DFT results

Within sX-LDA, ordered MoS₁.₅Se₀.₅ in Pm is found to have a computed band gap of 1.08 eV. Experimentally, MoS1.5Se0.5 (alloy, P63/mmc) has an optical gap of 1.79 eV (1 layer, photoluminescence).
Ag2 As1 O8 P1 Sr2 in Amm2 (uniaxial [010] strain of +2%) was studied in HSE06, where its computed band gap equals 3.38 eV.
Within HSE06, α-Zn₂V₂O₇ in C2/c (+2% isotropic strain within the (001) plane) is found to have a computed smallest direct gap of 4.218 eV.
Within r²SCAN+SOC, Hf3ZrBi2P2 in P3m1 is found to have a volume of 21.4 Å³/atom.